Simulation summary

mTASK gives CH7N7O4 in Pc, monoclinic a calculated bandgap of 3.75 eV.
HSEsol gives Al3AsSb2 in Cm, monoclinic a calculated bandgap of 0.00 eV.
r2SCAN predicts that LaCuCoP2 in I-4m2, tetragonal (remark: doubtful: it relaxed to a cell whose proportions differ from the given one's by over 8%) has a calculated bandgap of 0.00 eV.
rev-vdW-DF2 predicts that ZrV2Se6 in P-31m has a calculated bandgap of 0.00 eV.
r2SCAN predicts that Ti2NiLi5 in I4/mmm has a calculated bandgap of 0.00 eV.
HISS predicts that MnB in I41/amd has a calculated bandgap of 0.00 eV. In the lab, MnB (Pnma) shows a band gap of 0 eV (a metal, no gap).
LDA gives Cd4SnS3Se2 in I4/mmm, tetragonal (external pressure of 1 GPa) a calculated bandgap of 0.00 eV.
PBEsol+DMFT gives BaPdPt2O6 in Cmmm a calculated bandgap of 0.00 eV.
HSE06 gives W5TaNi2 in P-4m2 a calculated bandgap of 0.00 eV.
B3PW91 gives Sr2GeO2Te2 in C2/m, monoclinic (external pressure of 1.5 GPa) a calculated bandgap of 1.78 eV.
r2SCAN predicts that GePtO4 in I41md has a calculated bandgap of 1.26 eV.
TASK predicts that CrFe2Rh in I4/mmm, tetragonal has a calculated bandgap of 0.00 eV.
DSH gives TlNbO4 in P2/c a calculated bandgap of 4.22 eV.
r2SCAN+D3(BJ) gives La3Ru2Ge3 in C2/m, monoclinic (biaxially strained by +1% in the (010) plane) a calculated bandgap of 0.00 eV.
HSE06 gives Sn2InN in R3m, rhombohedral a calculated bandgap of 0.00 eV.
HSE06+D3(BJ) predicts that Bi7SbSe12 in Pm, monoclinic has a calculated bandgap of 1.51 eV.
DSH predicts that YLuH2O2S2 in Pm, monoclinic (biaxially strained by +1.2% in the (001) plane) has a calculated bandgap of 4.50 eV.
r2SCAN-L gives HfMoSn2S8 in C2/m (+1.6% biaxial strain in the (001) plane, other dimensions held) a calculated bandgap of 0.00 eV.
AM05 gives Ga2SbAs in P-6m2 a calculated bandgap of 0.00 eV. When GaAs0.5Sb0.5 (alloy, F-43m) is measured, the band gap is 0.81 eV.
HSE06 gives chalcopyrite CdGeAs2 in I-42d, tetragonal a calculated bandgap of 0.47 eV. Experimentally, it has a band gap of 0.57 eV.
HSE06 gives Rb4NaI5 in Immm, orthorhombic a calculated bandgap of 4.72 eV.
optB88-vdW gives Ba2NiO2F2 in I4/mmm, tetragonal a calculated bandgap of 0.00 eV.
B1WC gives SiGe3N4O2 in P1 (+4.5% biaxial strain in the (001) plane, other dimensions held) a calculated bandgap of 3.91 eV.
MN15-L gives TaW2BC in Pmc21 a calculated bandgap of 0.00 eV.